With rVV10, we obtain for HfPtSe2Te2 (space group Cm) an electronic density of states near the Fermi level (within about 0.4 eV) of 0.240 states/eV per atom.
With DFT (PBEsol), we obtain for Cs₂KIrH₆ (space group Fm3̄m, cubic) an atomic volume of 17 Å³/atom.
With DFT (PBEsol), we obtain for Zn₂GeSiP₄ (space group I4̄, tetragonal) an effective mass of electrons of 0.48 m0.
With GFN1-xTB (tight binding), we obtain for BN (space group P-6m2) (-1.5% uniaxial strain along [1-100]) a lowest zone-center optical phonon frequency (negative if imaginary) of 11.25 cm-1.
With r2SCAN meta-GGA, we obtain for chalcostibite CuSbS2 (space group Pnma) (+3.6% uniaxial strain along [100]) (remark: without LO-TO splitting) an ω_max(Γ) of 334 cm-1. In the lab, CuSbS2 (orthorhombic chalcostibite, Pnma) shows a highest zone-centre phonon of 332 cm⁻¹ (film, Raman spectroscopy).
With DFT (PBEsol), we obtain for Sr2IrH5 (space group I4mm) (+3.6% uniaxial strain along [001]) an elastic strain energy of 4.062 meV per atom and a uniaxial stress (+ tensile, − compressive) of 2.945 GPa.
Calculations on Si₅C (space group P3m1, trigonal) (-1.6% biaxial strain in the (0001) plane) with r2SCAN+rVV10 yield an electronic density of states near the Fermi level (within about 0.2 eV) of 0.109 states/eV per atom, an elastic strain energy of 5.558 meV per atom and a mean in-plane normal stress in the tension-positive convention of -3.320 GPa.
With r2SCAN meta-GGA, we obtain for Mo₂IrRh (space group P4/mmm, tetragonal) an atomic volume of 15 Å³/atom.